Simulation summary

| formula | symmetry | case | functional | remark | result | measured |
|---|---|---|---|---|---|---|
| Al4P2AsSb | R3m | - | DFT-PBEsol | - | lowest optical phonon at the zone centre (negative if imaginary) 48.44 cm⁻¹ | - |
| SSe₂TeZr₂ | - | nanosheet | DFT-r2SCAN | - | theoretical band gap 0.00 eV | - |
| Ba₂S₃Zn | Pnma, #62 | ε_biax = -1.5% in the (001) plane | DFT-PBE | - | theoretical band gap 2.02 eV | unstrained Ba2S3Zn (Pnma): band gap 3.18 eV (powder, optical absorption spectrum) |
| Al₆AsP₅ | P4̄m2, #115 | under 1 GPa | DFT-PBEsol | - | lattice constant a 3.879 Å; lattice constant c 16.44 Å; density 2.629 g/cm³; mean distance to the nearest neighbour 2.370 Å; shortest distance from P to its first shell of neighbours 2.365 Å; longest distance from P to its first shell of neighbours 2.366 Å | - |
| Pb3SnSeTe3 | P4/mmm | - | DFT-PBE | - | volume 33.4 Å³ per atom | - |
| diamond (C) | - | - | PBEsol0 | - | theoretical smallest direct gap 7.786 eV | smallest direct gap 7.3 eV (diamond, 298 K) |
| NbO₄Ta | Cmmm, #65 | - | DFT-PBE | - | density of states within about 0.2 eV of the Fermi level 0.496 states/eV per atom | - |
| AgAlCu₂ | R3m, #160 | under 4.5 GPa | PET-OMAD-S (machine-learned potential) | - | volume 13.0 Å³ per atom | - |
| monoclinic AlNbO₄ | - | ε_biax = -1.5% in the (001) plane | DFT-PBE | - | longest distance from Al to its first shell of neighbours 2.019 Å; strain normal to the (001) plane 1.013 % | - |
| Ge₃O₈Si | C2/m, #12 | - | optB88-vdW | - | theoretical band gap 2.20 eV | - |
| As₂Se₃ | - | nanosheet, +0.8% in-plane biaxial strain | DFT-r2SCAN | doubtful: it relaxed to a cell whose proportions differ from the given one's by over 8% | lowest optical phonon at the zone centre (negative if imaginary) 24.51 cm⁻¹ | - |
| MnWO4 | P2/c | no spin | DFT (LDA) | - | theoretical band gap 0.00 eV | - |
| HfO₈TiZr₂ | C222, #21 | ε_biax = +2% in the (001) plane | PET-OMAD-S (machine-learned potential) | - | energy relative to the unstrained cell 5.664 meV/atom; mean in-plane stress, positive in tension 3.434 GPa | - |
| Lu₂NbO₈Ta | P2, #3 | - | MACE-MPA-0 (machine-learned potential) | - | shear modulus (Hill average) 55.25 GPa; Young's modulus (Hill average) 143.1 GPa; Poisson's ratio (Hill average) 0.295; longitudinal speed of sound in a polycrystal 4.697 km/s; transverse speed of sound in a polycrystal 2.534 km/s; elastic Debye temperature 366.9 K | - |
| O₃SnSr | Imma, #74 | (001) biaxial strain, ε_∥ = -4.5%, ε_⊥ = 0 | rigid-ion Morse (force field) | without LO-TO splitting | highest zone-center phonon 967 cm⁻¹ | - |
| HgS₃Te₃Zn₅ | P3m1, #156 | - | DFT (LDA) | doubtful: the gap is so narrow that the bands may be crossed or inverted | theoretical smallest direct gap 0.091 eV | - |
| ScInO3 | R32 | - | SevenNet-0 (machine-learned potential) | without LO-TO splitting | highest zone-center phonon 586 cm⁻¹ | - |
| FeNiPdPt | Pmmm, #47 | - | DFT-PBEsol | - | volume 13.1 Å³ per atom | - |
| Ge₃Ni₃RuSi | Pm, #6 | - | MACE-MPA-0 (machine-learned potential) | without LO-TO splitting | highest zone-center phonon 318 cm⁻¹ | - |
| Ga₂In₄P₃Sb₃ | Cm, #8 | ε_biax = -1.6% in the (001) plane | MACE-MPA-0+D3(BJ) (machine-learned potential) | - | volume 27.3 Å³ per atom | - |
| Mg2SSe | P-4m2 | +3.6% biaxial strain in the (001) plane, other dimensions held | DFT (LDA) | - | energy relative to the unstrained cell 19.97 meV/atom; mean in-plane stress, positive in tension 3.732 GPa | - |
| zincblende CdSe | F4̄3m, #216 | uniaxially strained by +3% along [001], zero transverse strain | DFT-PBE | without LO-TO splitting | highest zone-center phonon 149 cm⁻¹ | unstrained CdSe (zincblende, F-43m): zone-centre TO phonon 169 cm⁻¹ (300 K) |
| AuCl₄Ga | C2/m, #12 | under 0.5 GPa | PBE+D3(BJ) | - | volume 22.7 Å³ per atom | - |
| Hf₃O₈Zr | P4̄2m, #111 | uniaxially strained by +2% along [001], zero transverse strain | DFT-PBEsol | - | energy relative to the unstrained cell 4.013 meV/atom; uniaxial stress, positive in tension 5.688 GPa | - |
| NbSnTe4 | P3m1 | - | SevenNet-0 (machine-learned potential) | doubtful: it includes the strain energy of another functional's geometry | formation energy -0.28 eV per atom | - |
| K₂NbO₆Ta | Amm2, #38 | - | DFT (LDA) | doubtful | hole mass (harmonic mean over directions) 1.465 m_e | - |
| In2GaAlS6 | R3 | R3 order with 50% unlike pairs | HSE06+D3(BJ)-ATM | - | theoretical band gap 2.01 eV | - |
| SSeZr | - | nanosheet | HSE06+SOC | - | theoretical band gap 1.31 eV | - |
| Hg₃MgS₄ | Amm2, #38 | - | SCAN | - | electron effective mass 0.06 electron masses | - |
| Ge₇Sn | Cm, #8 | +2.25% shear deformation between [010] and [100] | DFT-PBE | - | density of states within about 0.2 eV of the Fermi level 0.044 states/eV per atom; energy relative to the unstrained cell 1.310 meV/atom; shear stress 0.732 GPa | - |
| Sr2SnZrO6 | Amm2 | at 4 GPa | DFT-PBE | - | electron effective mass 0.32 electron masses | - |
| O₃ScTi | R3m, #160 | - | AM05 | - | theoretical band gap 0.00 eV | - |